Simulation summary

DFT (r2SCAN) predicts that LaPdIn2Si (space group No. 44) has a softest optical mode frequency at q = 0 (negative if unstable) of 27.01 cm^-1.

DFT-PBEsol gives ordered In0.25Al0.75Sb (space group No. 121) ((100) plane strained biaxially by +2%) a softest optical mode frequency at q = 0 (negative if unstable) of 53.69 cm^-1.

DFT-PBEsol predicts that CrMo2Co6Zn3 (space group No. 65) (constrained to the CrMo2Ir6Zn3 lattice) has a softest optical mode frequency at q = 0 (negative if unstable) of 88.98 cm^-1.

DFT-PBEsol gives HfW2N (space group Cmmm) a softest optical mode frequency at q = 0 (negative if unstable) of 90.59 cm^-1.

SevenNet-l3i5 (machine-learned potential) predicts that ScPdCuGe2 (space group No. 119) ((001) plane strained biaxially by -3.6%) has a softest optical mode frequency at q = 0 (negative if unstable) of 80.59 cm^-1.

DFT (r2SCAN) gives Rb2AcLaSe4 (space group P2/m) a softest optical mode frequency at q = 0 (negative if unstable) of 50.46 cm^-1, an average ε∞ of 4.566 and a static refractive index n(0) averaged over directions of 2.137.

PET-OMAD-S (machine-learned potential) gives HgGaS2 (space group No. 140) (constrained to the InGaS2 lattice) a softest optical mode frequency at q = 0 (negative if unstable) of -126.3 cm^-1.

PET-OMat-S (machine-learned potential) gives ZrTi2Pt3Si3 (space group No. 156) a softest optical mode frequency at q = 0 (negative if unstable) of 72.39 cm^-1.

DFT-PBEsol gives Ba2CaSe3 (space group No. 164) a softest optical mode frequency at q = 0 (negative if unstable) of 63.67 cm^-1, an average ε∞ of 5.739, a static refractive index n(0) averaged over directions of 2.396 and an optical anisotropy Δn (ne − no) of 0.020.

DFT-PBEsol predicts that Ba3O2Se (space group No. 164) has a softest optical mode frequency at q = 0 (negative if unstable) of 37.56 cm^-1, an average ε∞ of 5.158 and a static refractive index n(0) averaged over directions of 2.271.

DFT-PBEsol gives CuInGa4Se8 (space group No. 111) a softest optical mode frequency at q = 0 (negative if unstable) of 49.58 cm^-1, a lattice thermal conductivity (κxx + κyy + κzz)/3 at 300 K of 5.369 W/m-K, a κ_lat ⊥ c at 300 K of 5.910 W/m-K, a c-axis component of the lattice thermal conductivity tensor at 300 K of 4.286 W/m-K and a direction-averaged lattice contribution to the thermal conductivity at 300 K with every element isotopically pure of 5.466 W/m-K.

DFT (r2SCAN) predicts that zircon-type LuPO4 (space group I41/amd) (at 4 GPa) has a softest optical mode frequency at q = 0 (negative if unstable) of 102.9 cm^-1, a lattice thermal conductivity (κxx + κyy + κzz)/3 at 300 K of 18.40 W/m-K, a κ_lat ⊥ c at 300 K of 17.16 W/m-K, a c-axis component of the lattice thermal conductivity tensor at 300 K of 20.89 W/m-K and a direction-averaged lattice contribution to the thermal conductivity at 300 K with every element isotopically pure of 18.42 W/m-K. As measured, LuPO4 (I41/amd) at ambient pressure has a thermal conductivity of 11.97 W/(m K) (polycrystal, 98% dense, 293 K, from thermal diffusivity and specific heat).

SevenNet-0 (machine-learned potential) predicts that NaSrHgBi (space group F-43m) has a softest optical mode frequency at q = 0 (negative if unstable) of 37.46 cm^-1.

DFT (LDA) predicts that Cs2Ga2As2O (space group C2/m) has a softest optical mode frequency at q = 0 (negative if unstable) of 55.71 cm^-1.

DFT (r2SCAN) gives In2Ga2N3As (space group P3m1) a softest optical mode frequency at q = 0 (negative if unstable) of 50.08 cm^-1.

DFT-PBEsol gives Rb2AsF5 (space group No. 107) a softest optical mode frequency at q = 0 (negative if unstable) of 58.36 cm^-1, an average ε∞ of 2.196, a static refractive index n(0) averaged over directions of 1.482 and an optical anisotropy Δn (ne − no) of -0.050.

HISS gives NiAuTe (space group P4/nmm) a softest optical mode frequency at q = 0 (negative if unstable) of 38.41 cm^-1.

DFT-PBEsol gives Pb2ZnSnSe4 (space group P2/m) a softest optical mode frequency at q = 0 (negative if unstable) of -39.65 cm^-1.

MACE-MPA-0 (machine-learned potential) predicts that WTi5 (space group No. 155) (constrained to the WAl5 lattice) has a softest optical mode frequency at q = 0 (negative if unstable) of 38.81 cm^-1.

PET-OMAD-S (machine-learned potential) predicts that Cu3Au2Sn (space group No. 12) ((010) plane strained biaxially by -1%) has a softest optical mode frequency at q = 0 (negative if unstable) of 72.16 cm^-1.

SevenNet-0 (machine-learned potential) gives HfTi3C2N2 (space group No. 123) a softest optical mode frequency at q = 0 (negative if unstable) of 138.1 cm^-1.

SevenNet-l3i5 (machine-learned potential) predicts that LaPtGe2Al (space group No. 107) has a softest optical mode frequency at q = 0 (negative if unstable) of 55.97 cm^-1.

DFT (r2SCAN) predicts that BSiPN4 (space group R3) (+4.5% biaxial strain in the (10-10) plane, other dimensions held) has a softest optical mode frequency at q = 0 (negative if unstable) of 260.8 cm^-1, an average ε∞ of 3.662 and a static refractive index n(0) averaged over directions of 1.913.

DFT-PBEsol predicts that ScSeF (space group P4/nmm) has a softest optical mode frequency at q = 0 (negative if unstable) of 125.6 cm^-1, a lattice thermal conductivity (κxx + κyy + κzz)/3 at 300 K of 4.153 W/m-K, a κ_lat ⊥ c at 300 K of 4.967 W/m-K, a c-axis component of the lattice thermal conductivity tensor at 300 K of 2.526 W/m-K and a direction-averaged lattice contribution to the thermal conductivity at 300 K with every element isotopically pure of 4.196 W/m-K.

PET-MAD-S 1.6 (machine-learned potential) gives Rb2LaBiTe4 (space group No. 10) a softest optical mode frequency at q = 0 (negative if unstable) of 33.74 cm^-1.

hybrid DFT (HSE06) gives SrCuGe3 (space group No. 107) a softest optical mode frequency at q = 0 (negative if unstable) of 93.66 cm^-1.

HISS gives InHCl (space group I4/mmm) (at 4 GPa) a softest optical mode frequency at q = 0 (negative if unstable) of 35.37 cm^-1.

r²SCAN+D3(BJ) gives antimony sulfobromide (space group No. 156) a softest optical mode frequency at q = 0 (negative if unstable) of 71.14 cm^-1.

DFT-PBEsol predicts that GaAlB2P4 (space group No. 38) (constrained to the GaAlB2As4 lattice) has a softest optical mode frequency at q = 0 (negative if unstable) of 111.3 cm^-1.

DFT-PBEsol gives Rb3CuI2 (space group Immm) (+1.5% biaxial strain in the (001) plane) a softest optical mode frequency at q = 0 (negative if unstable) of 34.06 cm^-1.

hybrid DFT (HSE06) gives W3Mn (space group No. 65) (remark: doubtful) a softest optical mode frequency at q = 0 (negative if unstable) of 79.62 cm^-1.

hybrid DFT (HSE06) predicts that CoNiAl2 (space group No. 123) has a softest optical mode frequency at q = 0 (negative if unstable) of 180.5 cm^-1.